| compound | space group | system | method | result | experiment |
|---|---|---|---|---|---|
| monoclinic AgInSn2S6 | C2/c | - | r²SCAN | net moment 0.00 μB/atom | - |
| Cs3V2F9 | Ama2 | - | r²SCAN+U | density 4.01 g/cm³; energy above competing phases 39 meV/atom | - |
| cubic Sc2Ti2As3 | I213 | - | GGA-PBEsol | net moment 0.00 μB/atom | - |
| monoclinic Eu2GaTaO6 | P21/c | - | GGA-PBE | density 8.64 g/cm³; energy above competing phases 30 meV/atom; cohesive energy 6.04 eV/atom | - |
| tetragonal Pb2InI5 | I4/mcm | - | r²SCAN+rVV10 | energy of formation -0.66 eV/atom | - |
| orthorhombic Li2Cu | Ibam | - | r²SCAN+rVV10 | energy of formation 0.04 eV/atom | - |
| KLa2Pt3As3 | P3m1 | - | r²SCAN | energy of formation -1.16 eV/atom | - |
| RhZn | Pm-3m | - | r²SCAN | bulk modulus 196 GPa | - |
| tetragonal Tl2AgNiF5 | P4/mmm | - | r²SCAN+U | lead of parallel spins with both orders on one structure -32.1 meV per magnetic atom; change of the lead of parallel spins for each 1% more volume 1.12 meV per magnetic atom; excess volume of parallel spins over the opposed order 0.19 %; size of the moments with parallel spins over that in the opposed order 1.01; share of the antiparallel order's lead that 1% more volume takes away 3.5 %; lead of the antiparallel order, with both orders on one structure 32 meV per magnetic atom | - |
| Na2Ag2IrO4 | P42/m | - | r²SCAN | energy of formation -0.85 eV/atom | - |
| monoclinic Zr2Te3Cl4 | Cm | - | r²SCAN+rVV10 | volume 28.2 Å³/atom | - |
| trigonal SrCoO2 | P3121 | - | r²SCAN+U | calculated band gap 1.91 eV | - |
| tetragonal potassium tetrachlorochromate(II) | P4/mmm | - | r²SCAN+U+rVV10 | energy of formation -1.85 eV/atom | K2CrCl4 (phase not stated): formation enthalpy = -303.6 kcal/mol, or -1.881 eV/atom |
| TlLuYF7 | Cmcm | - | r²SCAN | net moment 0.00 μB/atom | - |
| monoclinic lithium cuprate | C2/m | - | r²SCAN | volume 9.1 Å³/atom | Li2CuO2 (Immm): volume = 9.62 Å³/atom (diffraction) |
| tetragonal K3Pd4F13 | I4/mmm | - | r²SCAN | density 4.59 g/cm³; energy above competing phases 74 meV/atom; cohesive energy 3.45 eV/atom | - |
| orthorhombic ThSbI | Pnma | no spin | r²SCAN+rVV10 | volume 33.4 Å³/atom | - |
| Gd2Ta3N5 | P63/mmc | - | r²SCAN | largest atomic moment 6.87 μB; magnetisation 1.37 T; size of the spin polarisation at Fermi level 79 %; lead of parallel spins over the best other order 4 meV per magnetic atom | - |
| Sr2CuO2Br | R-3m | - | r²SCAN+rVV10 | density 4.43 g/cm³; cohesive energy 4.83 eV/atom | - |
| dittmarite-type KMgPO4·H2O | - | - | r²SCAN | energy of formation -2.23 eV/atom | - |
| orthorhombic K2V(CN2)2N | Cmm2 | - | r²SCAN | volume 17.1 Å³/atom | - |
| K2Ti4O9 | C2/m | - | r²SCAN | volume 13.3 Å³/atom | - |
| La2Mn7O10 | I-4m2 | - | r²SCAN+U | density 5.17 g/cm³; energy above competing phases 37 meV/atom | - |
| orthorhombic Cu2MnO3 | Ama2 | - | r²SCAN | energy of formation -1.12 eV/atom | - |
| SrLuCuFeO5 | P4mm | - | r²SCAN+U | density 6.96 g/cm³ | - |
| hexagonal Sr2Ir3Ga | P63/mmc | - | r²SCAN | energy of formation -0.37 eV/atom | - |
| orthorhombic WCoB | Pnma | - | r²SCAN+rVV10 | centre of the filled Co d states -2.50 eV | - |
| tetragonal ordered Mg0.8Zn0.2O | I4/m | - | r²SCAN | bulk modulus 172 GPa | - |
| VMoC2 | P63/mmc | - | r²SCAN | net moment 0.00 μB/atom | - |
| orthorhombic HfPtCu | Cmcm | compare: elements | GGA-PBEsol | volume in PBEsol 16.14 Å³ per atom; formation energy in PBEsol -0.759 eV per atom | - |
| YNiC2 | Cc | - | r²SCAN | bulk modulus 170 GPa | - |
| Cs2MnI4 | P21/m | - | r²SCAN | largest atomic moment 4.41 μB; magnetisation 0.00 T; lead of parallel spins over the best other order -1 meV per magnetic atom | - |